First-principles data

r2SCAN+rVV10 gives AlCd2In3S8 (R-3m, No. 166) an atomic volume of 22.0 Å³/atom. SG4 predicts that AuBaSn (P-6m2, No. 187) has an atomic volume of 29.0 Å³/atom. r²SCAN predicts that Cu2HfSSe2 (C2/m, No. 12) (uniaxial [010] strain of -1.2%) has an atomic volume of 20.1 Å³/atom. CHGNet 0.3.0 (machine-learned potential) gives Cd3Zn3SeTe5 (P2/m) (at 3 GPa) an atomic volume of 25.0 Å³/atom. PBEsol gives Mn2Co5Pt (P4mm) an atomic volume of 11.6 Å³/atom. PBEsol predicts that CuMg2MnPt2Ti2 (P-4m2, No. 115) has an atomic volume of 14.4 Å³/atom. optB88-vdW predicts that Ga2WZn (I-4m2, No. 119) has an atomic volume of 15.1 Å³/atom. HSE06 gives TaNb2Cr2N5 (Imm2) (at 10 GPa) an atomic volume of 9.6 Å³/atom. PET-OMat-S (machine-learned potential) predicts that Nb5P6Ta (R3, No. 146) has an atomic volume of 19.6 Å³/atom. SevenNet-0+D3(BJ) (machine-learned potential) gives C4H6I2N2Zn (Cmcm, No. 63) an atomic volume of 16.0 Å³/atom. When it is measured, the volume is 17.37 Å³/atom (220 K, diffraction). PBEsol predicts that Cd3Hg2S4Se (I-4m2, No. 119) has an atomic volume of 25.7 Å³/atom. rev-vdW-DF2 predicts that MnGe4S5 (I4) (no spin) has an atomic volume of 18.8 Å³/atom. PBEsol gives La2NiSb (Pnma, No. 62) (uniaxial [001] strain of -1%) an atomic volume of 26.4 Å³/atom. r²SCAN predicts that HfNaNbO6Sr (P42/mmc, No. 131) has an atomic volume of 13.1 Å³/atom. vdW-DF3-opt1 predicts that CsKO4Os (I-4, No. 82) has an atomic volume of 24.3 Å³/atom. PBEsol predicts that AgCuGa2Mn4 (Pm, No. 6) has an atomic volume of 12.4 Å³/atom. r²SCAN predicts that AlSn3Y12 (P4/mmm, No. 123) has an atomic volume of 28.0 Å³/atom. HSE06 predicts that MnNiSi (P63/mmc, No. 194) (P = 3 GPa) (remark: doubtful) has an atomic volume of 12.2 Å³/atom. r²SCAN gives Al5LaMn2 (I4/mmm, No. 139) an atomic volume of 18.0 Å³/atom. r²SCAN gives MnAl12 (Im-3) (-1.5% uniaxial strain along [111]) an atomic volume of 15.5 Å³/atom. PET-OMAD-S (machine-learned potential) predicts that CuNi2Sc3 (P-3m1, No. 164) (biaxially strained by -1.6% in the (0001) plane) has an atomic volume of 15.3 Å³/atom. BEEF-vdW predicts that Cu2La2S5 (P42/m, No. 84) has an atomic volume of 22.7 Å³/atom. HSE06 predicts that Ag6Au2In (Immm, No. 71) has an atomic volume of 18.0 Å³/atom. LDA gives AlMo2Ti3 (P4/mmm, No. 123) (P = 12 GPa) an atomic volume of 14.2 Å³/atom.